Calculated properties

PBEsol gives orthorhombic Co5Ti3 (space group Cmmm) a formation energy per atom of -0.39 eV atom⁻¹.
MACE-MPA-0 (machine-learned potential) predicts that trigonal Co3Fe2Sn (space group P-3m1) has a C44 of 70.86 GPa, a ν_VRH of 0.319, a polycrystalline longitudinal elastic wave velocity vl of 5.792 km/s, a shear sound speed (polycrystalline) of 2.986 km/s and a Debye temperature derived from elastic moduli of 426.2 K.
rev-vdW-DF2 gives ZrOTe (space group P63mc) an optical reflectance for 589 nm light of 40.89 %, a refractive index at 589 nm of 3.554, an imaginary refractive index (589 nm) of 1.820, a refractive index at 193 nm of 1.674 and an imaginary refractive index (193 nm) of 1.975.
r2SCAN predicts that monoclinic BiSbSe3 (space group Cm) has a formation energy per atom of -0.32 eV atom⁻¹.
PET-OMat-S (machine-learned potential) predicts that tetragonal AsCaCuF (space group P4/nmm) ([100] axis strained uniaxially by -1%) has a V/N of 16.6 A^3/atom.
MACE-MPA-0 (machine-learned potential) predicts that trigonal Cl6Mg2Pb (space group P-31m) has a formation energy per atom of -1.74 eV atom⁻¹.
PBEsol predicts that tetragonal CoIr2Sc (space group P4/mmm) has a V/N of 14.0 A^3/atom.
r2SCAN gives tetragonal Ni6SbTi (space group P4/mmm) a calculated energy band gap of 0.00 eV.
r2SCAN predicts that trigonal NiPt2Si2 (space group P3m1) (remark: doubtful) has a unit-cell edge length c of 12.38 Å.
LDA gives alpha-OPb (space group P4/nmm) ([110] axis strained uniaxially by +1%) a strain-induced change in total energy of 0.792 meV per atom and a longitudinal stress in uniaxial tension (+) or compression (−) of 1.360 GPa.
TASK predicts that trigonal GaInN2 (space group P-3m1) has a median optical transition energy of 6.904 eV.
LDA predicts that monoclinic C20H8O2 (space group P21/c) (remark: doubtful: it includes the strain energy of another functional's geometry) has a formation energy per atom of 0.10 eV atom⁻¹.
PET-OMat-S (machine-learned potential) gives TiIn3C3 (space group P63/mmc) a C44 of 21.36 GPa, a ν_VRH of 0.361, a polycrystalline longitudinal elastic wave velocity vl of 4.550 km/s, a shear sound speed (polycrystalline) of 2.120 km/s and a Debye temperature derived from elastic moduli of 284.8 K.
GAM predicts that hexagonal Ag12Al5Zn (space group P-62m) has a formation energy per atom of 0.02 eV atom⁻¹.
B3LYP predicts that orthorhombic Cd2MgTe4Zn (space group Pmm2) has a calculated minimum direct energy gap of 2.283 eV.
GW (G₀W₀@PBEsol) gives rutile-type O2Zr (space group P42/mnm) a calculated minimum direct energy gap of 5.292 eV. Experimentally, O2Zr (monoclinic, P21/c) has a smallest direct gap of 5.3 eV (electron energy loss spectroscopy).
SevenNet-0+D3(BJ) (machine-learned potential) gives monoclinic O8Sr2Zr3 (space group C2/m) a Voigt–Reuss–Hill shear modulus of 40.43 GPa, a VRH Young's modulus of 107.2 GPa, a ν_VRH of 0.326, a polycrystalline longitudinal elastic wave velocity vl of 5.739 km/s, a shear sound speed (polycrystalline) of 2.918 km/s and a Debye temperature derived from elastic moduli of 390.3 K.
r2SCAN gives cubic GeLiPdSc (space group P-43m) ((111) biaxial strain, ε = -1%) a V/N of 16.2 A^3/atom.
PBEsol predicts that monoclinic Ca2Sn2Zn (space group C2/m) has a lowest zone-centre optic mode frequency (negative when imaginary) of 60.33 1/cm.
r2SCAN+D3(BJ) predicts that trigonal S2Se4Ti2W (space group P3m1) ((0001) biaxial strain, ε = -3%) has an a-axis length of 3.254 Å, a unit-cell edge length c of 19.72 Å, a crystal density of 6.057 g/cm^3, a ⟨dNN⟩ of 2.479 Å, a minimum distance from W to its nearest neighbors of 2.424 Å and a maximum distance from W to its first-shell neighbors of 2.425 Å.
HSE06 gives orthorhombic Ge4NiPt4Ru (space group Amm2) a calculated energy band gap of 0.00 eV.
EAM (force field) gives cubic NiPbTi (space group F-43m) (lattice fixed to that of TiPtPb) a C11 of 84.82 GPa, a C12 of 48.92 GPa and a C44 of -0.12 GPa.
rev-vdW-DF2 gives trigonal Pd3SSe4Te (space group P3m1) a formation energy per atom of -0.30 eV atom⁻¹.
PBEsol+SOC gives RhCo2 (space group Fd-3m) a net magnetization of 1.51 Bohr magnetons per atom.
LAK predicts that trigonal MgPb5SeTe5 (space group P3m1) has a calculated minimum direct energy gap of 1.232 eV.
r2SCAN gives Cu6InSn (space group P-6m2) (-1.5% biaxial strain in the (0001) plane) a D(E) averaged from about 0.2 eV below to about 0.2 eV above EF of 0.290 states/eV per atom, a strain-induced change in total energy of 4.216 meV per atom and a direction-averaged in-plane stress σip (positive for tension) of -2.669 GPa.
r2SCAN predicts that tetragonal Ag2S4SiZn (space group I-4) ((001) biaxial strain, ε = -1.5%) has a strain-induced change in total energy of 1.982 meV per atom and a direction-averaged in-plane stress σip (positive for tension) of -0.998 GPa.
PBEsol gives tetragonal CuGaSSe (space group P-4) a calculated minimum direct energy gap of 0.516 eV. As measured, CuGaSSe (I-42d) has an optical gap of 1.92 eV (absorption).
HSE06 gives hexagonal Al2BaO4 (space group P6322) ((0001) biaxial strain, ε = -2.4%) a calculated minimum direct energy gap of 5.957 eV, a strain-induced change in total energy of 11.19 meV per atom and a direction-averaged in-plane stress σip (positive for tension) of -4.993 GPa. In the lab, unstrained Al2BaO4 (P63) shows a band gap of 5.8 eV (approximate).
BLYP predicts that tetragonal Hg2Mg2Sr (space group I4/mmm) ((100) biaxial strain, ε = +2.4%) (remark: doubtful: the k-mesh, or the interpolation on it, may be too coarse) has a D(E) averaged from about 0.2 eV below to about 0.2 eV above EF of 0.594 states/eV per atom, a strain-induced change in total energy of 2.839 meV per atom and a direction-averaged in-plane stress σip (positive for tension) of 0.320 GPa.
HSE06 gives Y2ScGaN4 (space group Pmmm) a calculated energy band gap of 1.54 eV.
SCAN gives rhombohedral La2MgO6Sn (space group R-3) (remark: doubtful) a hole eff. mass (directional harmonic avg.) of 1.662 m_0.